Computed values

MoOS (P4/nmm, tetragonal) was studied in r2SCAN (remark: doubtful: it relaxed to a cell whose proportions differ from the given one's by over 8%), where its calculated energy band gap equals 0.00 eV.

Experiment gives CuAl0.5Ga0.5O2 (alloy, R-3m) a band gap of 2.84 eV (optical absorption). Within PBE, Cu₂AlGaO₄ (P3̄m1, trigonal) is found to have a calculated energy band gap of 1.41 eV.

Within PBEsol0, Ba₃ZrTi₂O₉ (P4/mmm, tetragonal) (-3.6% equibiaxial strain in (001), other strain components zero) is found to have a calculated energy band gap of 4.14 eV.

Measurements on unstrained La2O3 (P-3m1) find a band gap of 5.5 eV. hexagonal lanthanum sesquioxide (+1.5% isotropic strain within the (0001) plane) was studied in r2SCAN, where its calculated energy band gap equals 4.11 eV.

CoAg (P-6m2) (on the lattice of CoCu) was studied in rSCAN, where its calculated energy band gap equals 0.00 eV.

MnP-type nickel monogermanide (shear strain of +2.25% between the [001] and [010] directions) was studied in PBEsol+SOC, where its calculated energy band gap equals 0.00 eV.

Within r2SCAN+rVV10, tetragonal calcium dioxide (I4/mmm, tetragonal) is found to have a calculated energy band gap of 3.61 eV.

Within PBEsol, Ba₂TiNbSe₆ (P3̄m1, trigonal) is found to have a calculated energy band gap of 0.00 eV.

Measurements on WSe2 (2H, P63/mmc) at ambient pressure find a band gap of 1.2 eV (bulk, indirect). Within HSE06@PBE, 2H-tungsten(IV) selenide (1.5 GPa) is found to have a calculated energy band gap of 1.16 eV.

Experiment gives unstrained Al4C3 (R-3m) a band gap of 3.0 eV (approximate value). Within SCAN, rhombohedral tetraaluminium tricarbide (+3% equibiaxial strain in (0001), other strain components zero) is found to have a calculated energy band gap of 1.61 eV.

Experimentally, unstrained FeSi (B20 cubic chiral, P213) has a band gap of 0.06 eV (single crystal, electrical resistivity). epsilon-iron monosilicide (-1% isotropic strain within the (111) plane) was studied in PBE0, where its calculated energy band gap equals 2.26 eV.

In experiments on unstrained HfO2 (phase not stated), the band gap is 5.6 eV. Within PBE0@PBE, tetragonal hafnium(IV) oxide (ε_[001] = +2%, uniaxial) is found to have a calculated energy band gap of 7.21 eV.

Nb₂WMoS₈ (P3m1, trigonal) (+3% isotropic strain within the (0001) plane) was studied in LDA, where its calculated energy band gap equals 0.00 eV.

When SnO2 (P42/mnm) is measured, the band gap is 3.6 eV (300 K, optical). Within HSE06@PBE, tin(IV) oxide (P6₂22, hexagonal) is found to have a calculated energy band gap of 3.45 eV.

Within mBJ, CdHg3Se4 (P-43m) (-0.5% biaxial strain in the (001) plane) is found to have a calculated energy band gap of 0.46 eV.

Zr₂InS₃ (P3̄m1, trigonal) (0.5 GPa) was studied in r2SCAN+rVV10, where its calculated energy band gap equals 0.00 eV.